Calculated properties

Task: estimate the RPA@r2SCAN result for HfTaZr [P4/nmm] (remark: doubtful: it includes the strain energy of another functional's geometry).
Answer: formation energy 0.2 eV atom⁻¹

In the lab, Zn2SiO4 (R-3) shows a volume of 12.42 Å³/atom (diffraction).
Q: What does GGA-PBEsol give for Zn2SiO4 phase II?
A: The average volume per atom is 11 A^3/atom.

Q: What does r²SCAN give for MoCr5AlGa [Pmm2] ((001)-plane biaxial strain: +1.2%)?
A: The average volume per atom is 13 A^3/atom.

Q: What does v2-sregTM give for YPd4Cu2Si [R-3m] ((0001)-plane biaxial strain: +0.75%)?
A: The D(E) averaged from about 0.2 eV below to about 0.2 eV above EF is 0.475 states/eV per atom.

Task: estimate the r²SCAN result for Na3P [Pm-3m].
Answer: reciprocal of the direction-averaged inverse hole effective mass 1.481 m_e, VRH shear modulus G 6.83 GPa, E_Hill 17.69 GPa, C11 41.80 GPa and C12 0.74 GPa

Task: estimate the r²SCAN result for Co2Pt [C2/m] (no spin).
Answer: D(E) averaged from about 0.4 eV below to about 0.4 eV above EF 1.994 states/eV per atom

Q: What does MACE-MPA-0 (machine-learned potential) give for La4GeZrO10 [Amm2] (remark: without LO-TO splitting)?
A: The maximum zone-center phonon frequency (no LO-TO splitting) is 654 cm⁻¹.

Task: estimate the GGA-PBEsol result for Bi2SbTe4 [Imma].
Answer: average volume per atom 34 A^3/atom

Q: What does r²SCAN give for PtCo3 [Pm-3m] (constrained to the PtCu3 lattice)?
A: The D(E) averaged from about 0.2 eV below to about 0.2 eV above EF is 0.659 states/eV per atom, the mean Fermi speed is 4.215 10⁵ m/s, the spin polarisation of the electronic states near the Fermi level is -73.11 % and the maximum atom-resolved spin moment is 2.089 μ_B.

Task: estimate the GGA-PBEsol result for LaTiNO2 [Pmma].
Answer: formation energy -2.8 eV atom⁻¹

Task: estimate the r2SCAN+rVV10 result for HfVS3Se [Pm].
Answer: theoretical bandgap energy 0.0 eV

Q: What does r²SCAN give for ScAg2O4 [I4_1/a]?
A: The formation energy is -1.4 eV atom⁻¹.

Task: estimate the LDA result for ZrCo4Al5 [P4/mmm] (remark: doubtful: it includes the strain energy of another functional's geometry).
Answer: formation energy -0.6 eV atom⁻¹

Q: What does LDA give for Magnéli phase Ti9O17?
A: The D(E) averaged from about 0.4 eV below to about 0.4 eV above EF is 0.512 states/eV per atom.

Q: What does rev-vdW-DF2 give for delafossite PdCoO2?
A: The average volume per atom is 10 A^3/atom.

Q: What does GGA-PBEsol give for ordered CeSeBr0.5Cl0.5 [P-4m2] (uniaxially strained by +2% along [001])?
A: The magnetic moment is 0.3 μB/atom.

Q: What does GGA-PBEsol give for MnCu3Te4 [P-43m]?
A: The E_Hill is 36.73 GPa, the Poisson's ratio (Voigt–Reuss–Hill average) is 0.260, the polycrystalline P-wave velocity is 2.600 km/s, the polycrystalline transverse sound velocity is 1.481 km/s and the elastic Debye temperature θD is 170.8 K.

Q: What does r²SCAN give for Mg3Sn3Se4Te2 [C2/m]?
A: The formation energy is -0.7 eV atom⁻¹.

Task: estimate the GGA-PBEsol result for PbNiBiF [P4/nmm] (uniaxially strained by +0.75% along [001]) (remark: doubtful: the k-mesh, or the interpolation on it, may be too coarse).
Answer: D(E) averaged from about 0.2 eV below to about 0.2 eV above EF 0.618 states/eV per atom

Q: What does SevenNet-0 (machine-learned potential) give for Ta2W5 [C2/m] (remark: without LO-TO splitting)?
A: The maximum zone-center phonon frequency (no LO-TO splitting) is 165 cm⁻¹.

Q: What does GGA-PBEsol give for ordered Co2Si0.5Ge0.5 [Pmc2_1]?
A: The calculated density is 8.729 g cm⁻³, the mean nearest-neighbour distance is 2.305 Å, the cell length a is 3.713 Å, the lattice parameter b is 7.058 Å, the unit-cell parameter c is 4.884 Å and the mean distance between the cobalt site and the 13 closest atoms is 2.521 Å.

Q: What does r2SCAN+D3(BJ) give for Mg2CdI6 [C2/m]?
A: The CBM effective mass is 0.77 m_e.

Task: estimate the GGA-PBEsol result for Cs2HfBr5I [I4mm].
Answer: average volume per atom 36 A^3/atom

Task: estimate the rev-vdW-DF2 result for ordered Ta0.5Nb0.5S2 [P-6m2].
Answer: formation energy -1.2 eV atom⁻¹

Task: estimate the PBEsol+DMFT result for Ca2Ni6SnC [R-3m] (+1.2% biaxial strain in the (0001) plane).
Answer: largest lasting magnetic moment of any d shell in the paramagnetic regime 0.069 μ_B, max. instantaneous d moment 0.982 μ_B and effective mass enhancement 1.356

Task: estimate the PET-OMat-S (machine-learned potential) result for FePd6Cu [P4/mmm] (remark: without LO-TO splitting).
Answer: maximum zone-center phonon frequency (no LO-TO splitting) 215 cm⁻¹

Task: estimate the LDA result for ordered Hf0.5Zr0.25Ti0.25Se2 [C2/m].
Answer: theoretical bandgap energy 0.0 eV

Q: What does rVV10 give for CO2 [P4_2/mnm] (under 4 GPa)?
A: The theoretical bandgap energy is 6.3 eV.

Q: What does Stillinger-Weber (force field) give for ordered Cd0.5Hg0.5Se0.5Te0.5 [P3m1] (remark: without LO-TO splitting)?
A: The maximum zone-center phonon frequency (no LO-TO splitting) is 239 cm⁻¹.

Q: What does GGA-PBEsol give for MgCu2-type ZrFe2 (constrained to the NpFe2 lattice)?
A: The mean nearest-neighbour distance is 2.543 Å and the mean distance between the zirconium site and the 16 closest atoms is 2.851 Å.

Task: estimate the PET-OMat-S (machine-learned potential) result for Fe2Pt3Ni2 [Cm] (remark: without LO-TO splitting).
Answer: maximum zone-center phonon frequency (no LO-TO splitting) 254 cm⁻¹

Task: estimate the evGW0@r2SCAN result for LaSc3As4Se4 [Pm].
Answer: theoretical bandgap energy 0.4 eV